Simulation summary

Crystal & Space group & Case & Method & Remark & Highest zone-center phonon [cm⁻¹] & experiment \\
\hline
Cd₃SnTe₄ & P4/mmm & - & PET-OMAD-S (machine-learned potential) & without LO-TO splitting & 127 & - \\
SbCuS2 & P3m1 & - & GGA-PBEsol & without LO-TO splitting & 323 & SbCuS2 (chalcostibite, Pnma): highest zone-centre phonon = 335 cm⁻¹ (film, Raman) \\
PtCu2 & Fd-3m & - & GGA-PBEsol & without LO-TO splitting & 394 & - \\
CsCl-type AuZn & - & +1% axial strain in the [111] direction & GGA-PBEsol & without LO-TO splitting & 146 & - \\
L12 PdCu₃ & - & (001)-plane biaxial strain: +0.8% & CHGNet 0.3.0 (machine-learned potential) & without LO-TO splitting & 190 & - \\
cubic lithium sulfide & - & -3% axial strain in the [111] direction & GGA-PBEsol & without LO-TO splitting & 404 & unstrained Li2S (Fm-3m): highest zone-centre phonon = 373 cm⁻¹ (powder, Raman spectroscopy) \\
GeSi₇ & P3m1 & - & GGA-PBEsol & without LO-TO splitting & 497 & - \\
antifluorite Mg2Sn & Fm-3m & - & DFT-LDA & without LO-TO splitting & 221 & highest zone-centre phonon = 221 cm⁻¹ (antifluorite, ceramic, 300 K, Raman spectroscopy) \\
GaAl₂P₂Sb & I4̄m2 & - & GGA-PBEsol & without LO-TO splitting & 412 & - \\
VMo₃N₄ & P6̄m2 & - & GGA-PBEsol & without LO-TO splitting & 596 & - \\
hexagonal PtSn & - & - & PET-OMAD-S (machine-learned potential) & without LO-TO splitting & 187 & - \\
carbon (C) & Fd3̄m & pressurized to 12 GPa & GGA-PBEsol & without LO-TO splitting & 1343 & C (diamond, Fd-3m) at ambient pressure: highest zone-centre phonon = 1332 cm⁻¹ (single crystal, T2g, Raman) \\
NbRuAgAl & I-4m2 & - & PET-OMat-S (machine-learned potential) & without LO-TO splitting & 278 & - \\
ZrWC2 & P-6m2 & - & GGA-PBEsol & without LO-TO splitting & 744 & - \\
AlSb & F-43m & - & GGA-PBEsol & without LO-TO splitting & 312 & highest zone-centre phonon = 319 cm⁻¹ (infrared reststrahlen reflectivity) \\
D022 niobium trialuminide & - & -1% axial strain in the [110] direction & GGA-PBEsol & without LO-TO splitting & 376 & - \\